Simulation summary

* mcbirneyite (V2Cu3O8): r2SCAN+rVV10 mean atomic volume 11.6 A^3/atom [measured: volume 11.98 Å³/atom (diffraction)]